{"compound": "Fe5Ni", "space_group": "Cmmm", "method": "EAM (force field)", "atomic volume [Å³/atom]": 11.5}
{"compound": "TaRe(1 0 0) surface", "space_group": "Cmmm, no. 65", "system": "11.0 Å film", "method": "DFT (PBE)", "average DOS within approximately ±0.2 eV of the Fermi level [states/eV per atom]": 0.826}
{"compound": "SnSi2(1 1 0) surface", "space_group": "Imma, no. 74", "system": "5.8 Å film, hydrogen-capped", "method": "DFT (PBE)", "CBM depth below vacuum [eV]": 3.08}
{"compound": "L21 Co2FeGe", "method": "DFT-LDA", "remark": "doubtful: it includes the strain energy of another functional's geometry", "formation enthalpy [eV per atom]": -0.14, "experimental value": "formation enthalpy -46 kJ/mol (give or take 0.022, at 298 K, by direct synthesis calorimetry)"}
{"compound": "Hf6C5", "space_group": "C2/m", "system": "(110) surface, 9.3 Å film", "method": "DFT (PBEsol)", "workfunction [eV]": 2.90}
{"compound": "D024 HfPd3", "space_group": "P63/mmc", "method": "r2SCAN meta-GGA", "calculated band gap Eg [eV]": 0.00}
{"compound": "MgAl(0 0 1) surface", "space_group": "Fd-3m, no. 227", "system": "10.6 Å film", "method": "DFT (PBEsol)", "E_surf [J m⁻²]": 0.89}
{"compound": "Mg2Cd2HgTeSe4", "space_group": "C2", "system": "(100) surface, 14.5 Å film", "method": "r2SCAN meta-GGA", "remark": "doubtful: the cells may differ in a second way, such as a distortion that only some of them made, so their differences needn't come from the stated change", "valence band maximum below the vacuum level [eV]": 5.83}
{"compound": "NbCd3", "space_group": "Pm-3m", "method": "DFT (PBEsol)", "formation enthalpy [eV per atom]": 0.10}
{"compound": "Sn2GeSeTe2(11-20) surface", "space_group": "P3m1, no. 156", "system": "6.4 Å film", "method": "DFT-LDA", "calculated band gap Eg [eV]": 0.34}
{"compound": "CoNiSi4", "space_group": "P4/mmm", "method": "PET-OMat-S (machine-learned potential)", "atomic volume [Å³/atom]": 12.9}
{"compound": "Si3Ge2Sn(11-20) surface", "space_group": "P3m1, no. 156", "system": "6.0 Å film, hydrogen-capped", "method": "HSE06 hybrid DFT", "calculated lowest direct band-gap energy E_dir [eV]": 2.120}
{"compound": "MgSn2Pb2Se3Te2", "space_group": "Cm, no. 8", "method": "mBJ", "harmonic mean of the directional hole effective masses [m₀]": 0.180}
{"compound": "WMoO6", "space_group": "Amm2", "system": "sheet, 2 layers", "method": "DFT-LDA", "remark": "doubtful", "workfunction [eV]": 8.28}
{"compound": "NaTl-type LiZn(1 1 1) surface", "system": "10.7 Å film", "method": "DFT-LDA", "workfunction [eV]": 2.98}
{"compound": "fluorite-type cobalt disilicide", "space_group": "Fm-3m, no. 225", "method": "DFT (PBEsol)", "atomic volume [Å³/atom]": 12.5, "experimental value": "volume 12.87 Å³/atom (diffraction)"}
{"compound": "BiSbSeTe2", "space_group": "R3m, no. 160", "system": "two-dimensional (2D) nanosheet, 2 layers", "method": "PBE+D3(BJ)", "cleavage energy Ecl [J m⁻²]": 0.49}
{"compound": "Sb2InP3", "space_group": "P-6m2", "system": "(11-20) surface, 4.6 Å film", "method": "DFT (PBEsol)", "⟨dNN⟩ [Å]": 2.567, "geometric slab thickness excluding atomic radii [Å]": 2.907, "min. internuclear distance [Å]": 2.567}
{"compound": "TaNb2N3(10-10) surface", "space_group": "R32, no. 155", "system": "8.9 Å film", "method": "r2SCAN meta-GGA", "calculated band gap Eg [eV]": 0.00}
{"compound": "Sc3Al(0001) surface", "space_group": "P63/mmc, no. 194", "system": "9.9 Å film", "method": "r2SCAN meta-GGA", "workfunction [eV]": 3.75}
{"compound": "rock-salt zirconium(IV) carbide(1 1 0) surface", "space_group": "Fm-3m, no. 225", "system": "10.0 Å film", "method": "optB86b-vdW", "calculated band gap Eg [eV]": 0.00}
{"compound": "Cd4Mg2S3Se3", "space_group": "P-3m1", "system": "Br substituting for S (next to 6 Mg), 1 in 9", "method": "vdW-DF-C09", "average DOS within approximately ±0.4 eV of the Fermi level [states/eV per atom]": 0.054}
{"compound": "GaBS2", "space_group": "P-6m2, no. 187", "system": "C(B), under -1.2% of biaxial strain in the (0001) plane (on the ordered crystal's own axes), 12.5% C", "method": "rev-vdW-DF2", "remark": "doubtful: the moment doesn't fit the electron count, so bands are partly filled on this k-mesh", "calculated widest DOS gap near the Fermi level EF [eV]": 0.407, "calculated energy gap between occupied and unoccupied states [eV]": 0.000}
{"compound": "pyrite-type germanium(IV) oxide", "method": "PBEsol+D3", "remark": "doubtful: it includes the strain energy of another functional's geometry", "formation enthalpy [eV per atom]": -1.63, "experimental value": "GeO2 (phase not stated): formation enthalpy -580 kJ/mol, or -2.004 eV/atom (298 K)"}
{"compound": "ordered Sn0.5Si0.5P", "system": "two-dimensional (2D) nanosheet", "method": "PBE+D3(BJ)", "remark": "doubtful", "valence band maximum below the vacuum level [eV]": 5.48}
{"compound": "4H-stannic sulfide", "space_group": "P63mc, no. 186", "system": "two-dimensional (2D) nanosheet, 4 layers", "method": "PBEsol+D3", "cleavage energy Ecl [J m⁻²]": 0.43}
{"compound": "bct carbon", "space_group": "I4/mmm, no. 139", "method": "HSE06 hybrid DFT", "calculated widest DOS gap near the Fermi level EF [eV]": 3.473, "calculated energy gap between occupied and unoccupied states [eV]": 3.473, "experimental value": "C (diamond, Fd-3m): band gap 5.45 eV (298 K)"}
{"compound": "corundum-type In2O3", "space_group": "R-3c", "system": "Mo substituting for In, 1 in 16", "method": "r2SCAN meta-GGA", "net magnetic moment of the simulation cell (spin only) [μ_B]": 2.926, "largest local magnetic moment (spin contribution) [μ_B]": 1.660}
{"compound": "indium monoantimonide (InSb)", "system": "(110) surface slab, about 9 Å thick, with Bi for the outermost Sb", "method": "DFT (PBEsol)", "valence band maximum below the vacuum level [eV]": 4.25}
{"compound": "NbMnGe4(1 0 0) surface", "space_group": "C2/m, no. 12", "system": "4.2 Å film", "method": "MACE-MPA-0 (machine-learned potential)", "E_surf [J m⁻²]": 0.81}
{"compound": "W2TiMoSe8", "space_group": "Pmm2, no. 25", "method": "r2SCAN+rVV10", "average DOS within approximately ±0.4 eV of the Fermi level [states/eV per atom]": 0.244}
{"compound": "NbSe2", "space_group": "P63/mmc", "method": "PBE+D3(BJ)", "formation enthalpy [eV per atom]": -0.85}